We ran SCAN on GaAlN2 in P4/mmm (under biaxial strain of +1.6% in the (001) plane) and found that its E_strain is 5.984 meV/atom and its mean biaxial stress (tension positive) is 7.008 GPa.

When Ta5NbN3 in Cm is calculated with DFT (PBE), the formation energy from the elements is -0.92 eV atom⁻¹.

We ran PBEsol+D3(BJ) on Cu2O in Pn-3m (at 9 GPa) and found that its theoretical electronic band gap is 0.74 eV. As measured, Cu2O (cuprite, Pn-3m) at ambient pressure has a band gap of 2.2 eV.

We ran PET-OMat-S+D3(BJ) (machine-learned potential) on RuS2 in Pnnm and found that its average volume per atom is 15.0 Å³/atom. In the lab, RuS2 (Pa-3) shows a volume of 14.72 Å³/atom (diffraction).

When B2 nickel monoaluminide in Pm-3m is calculated with MACE-MPA-0 (machine-learned potential), the average volume per atom is 12.0 Å³/atom. In the lab, NiAl (Pm-3m) shows a volume of 11.96 Å³/atom (diffraction).

When Ba3SrO2I4 in Cm is calculated with MACE-MPA-0 (machine-learned potential), the average volume per atom is 36.2 Å³/atom.

We ran PBE+U on AgCu3V4O12 in Immm and found that its magnetic moment per atom is 0.00 Bohr magnetons per atom.

We ran SCAN on Pt (platinum) and found that its average volume per atom is 14.8 Å³/atom. When it is measured, the volume is 15.08 Å³/atom (diffraction).

We ran HSE03 on TiO2 (titania) in P3221 and found that its theoretical electronic band gap is 4.66 eV. Experiment gives TiO2 (anatase, I41/amd) a band gap of 3.14 eV (powder, single-beam photoacoustic spectroscopy).

We ran PET-OMat-S (machine-learned potential) on Cu2Ta2P3Cl3 in Amm2 and found that its formation energy from the elements is -0.48 eV atom⁻¹.

When In2Ga2NAs3 in Pm is calculated with PET-OMat-S (machine-learned potential) (remark: without LO-TO splitting), the ω_max(Γ) is 453 cm⁻¹.

We ran PET-MAD-S 1.6 (machine-learned potential) on NbNF in Cmmm and found that its formation energy from the elements is -1.68 eV atom⁻¹.

When Mg4SSeTe2 in Cm is calculated with r²SCAN+D4 (remark: doubtful: it includes the strain energy of another functional's geometry), the E − E(Pm order, 46% unlike pairs) is -7.927 meV/atom.

When CaPbZrTiO6 in Pmm2 is calculated with DFT (PBEsol), the reciprocal of the direction-averaged inverse hole effective mass is 0.535 m_0, the arithmetic mean of the Voigt and Reuss shear moduli is 38.05 GPa and the Hill Young's modulus EH is 102.4 GPa.

When SnTiS2Se2 in P3m1 (+0.5% biaxial strain in the (0001) plane) is calculated with DFT-LDA, the E_strain is 0.380 meV/atom and the mean biaxial stress (tension positive) is 0.762 GPa.

When Li2TaVO6 in R3 is calculated with DFT (PBE), the formation energy from the elements is -2.50 eV atom⁻¹.

We ran DFT (PBEsol) on CdIn2Se4 in P-42m (-2.4% uniaxial strain along [100]) and found that its E_strain is 1.236 meV/atom and its axial stress under uniaxial loading (tensile positive) is -0.538 GPa.

When Ga3AlN4 in P-43m (+1% [111] uniaxial strain) is calculated with WC, the theoretical electronic band gap is 1.98 eV. Experimentally, Al0.25Ga0.75N (alloy, amorphous) has an optical gap of 4.1 eV (film, from transmission cutoff near 300 nm, UV-visible transmission).

When double perovskite barium magnesium tungstate in Fm-3m (+1.6% biaxial strain in (001), no Poisson relaxation) is calculated with HSE06@PBE, the theoretical electronic band gap is 4.60 eV.

When MnP-type nickel monosilicide (under biaxial strain of +2% in the (001) plane) is calculated with GFN1-xTB (tight binding) (remark: doubtful: it relaxed to a cell whose proportions differ from the given one's by over 8%), the average volume per atom is 14.1 Å³/atom. As measured, unstrained NiSi (Pnma) has a volume of 12.15 Å³/atom (diffraction).

When GeBi4Te7 in P-3m1 is calculated with DFT (PBE), the reciprocal of the direction-averaged inverse hole effective mass is 0.082 m_0.

When Cd2SeTe in P3m1 is calculated with DFT (PBE) (remark: without LO-TO splitting), the ω_max(Γ) is 163 cm⁻¹.

We ran rev-vdW-DF2 on TiTaSe4 in P-3m1 and found that its density of states N(E) averaged over approximately EF ± 0.2 eV is 0.468 states/eV per atom.

When Au2AgSn in P-6m2 (+1.6% biaxial strain in (0001), no Poisson relaxation) is calculated with SevenNet-l3i5 (machine-learned potential), the E_strain is 4.945 meV/atom and the mean biaxial stress (tension positive) is 2.107 GPa.